Task: estimate the HSE result for GeSiN2O (Cm) (+1.5% biaxial strain in the (001) plane).
Answer: computed VBM–CBM gap 5.21 eV

Task: estimate the HSEsol result for rock-salt ScN (Fm-3m).
Answer: computed VBM–CBM gap 0.76 eV
When it is measured, the band gap is 0.9 eV.

Q: What does HSE give for TaNiSi (P-6m2)?
A: The computed VBM–CBM gap is 0.00 eV.

Q: What does revTPSS give for ZrVSn (P4/nmm)?
A: The computed VBM–CBM gap is 0.00 eV.

Task: estimate the PBE0 result for YCrF6 (R-3) (-3% biaxial strain in the (0001) plane).
Answer: computed VBM–CBM gap 6.62 eV

Q: What does r²SCAN give for Nb3Rh (Pm-3n) (+1.5% biaxial strain in the (001) plane)?
A: The computed VBM–CBM gap is 0.00 eV.
In experiments on unstrained Nb3Rh (Pm-3n), the band gap is 0 eV (a metal, no gap).

Q: What does HSE06+D3 give for ZnAt2 (P-3m1)?
A: The computed VBM–CBM gap is 2.18 eV.

Q: What does r²SCAN give for MnHgCl$_2$ (#12) (+2.4% (010) biaxial strain, out-of-plane dimension fixed)?
A: The computed VBM–CBM gap is 1.69 eV.

Task: estimate the AM05 result for BaAg$_2$SiS$_2$Te$_2$ (#5) (+2.4% (001) biaxial strain).
Answer: computed VBM–CBM gap 0.95 eV

Q: What does vdW-DF-cx give for LaIr2B2C (I4/mmm)?
A: The computed VBM–CBM gap is 0.00 eV.

Task: estimate the HISS result for Ba2BiTaO6 (R-3) (-1% biaxial strain in the (10-10) plane) (remark: doubtful: the cells may differ in a second way, such as a distortion that only some of them made, so their differences needn't come from the stated change).
Answer: computed VBM–CBM gap 3.95 eV
As measured, Ba2BiTaO6 (R-3) has a band gap of 3.2 eV (film, 40 nm, optical absorption).

Task: estimate the HSE result for TiSi$_3$C$_4$ (#160).
Answer: computed VBM–CBM gap 1.80 eV

Q: What does PBEsol+SOC give for DyWO$_4$ (#65)?
A: The computed VBM–CBM gap is 0.00 eV.

Q: What does HSE give for Cu$_4$InSn (#216)?
A: The computed VBM–CBM gap is 0.00 eV.

Task: estimate the GGA-PBEsol result for ordered Ga$_{0.4}$Al$_{0.6}$N (#160) (-2.4% (0001) biaxial strain).
Answer: computed VBM–CBM gap 2.84 eV
Experiment gives Ga0.4Al0.6N (alloy, P63mc) a band gap of 5.0 eV (film, 10 K, band-edge photoluminescence peak).

Task: estimate the HSE result for AcBr$_2$I (#63).
Answer: computed VBM–CBM gap 3.85 eV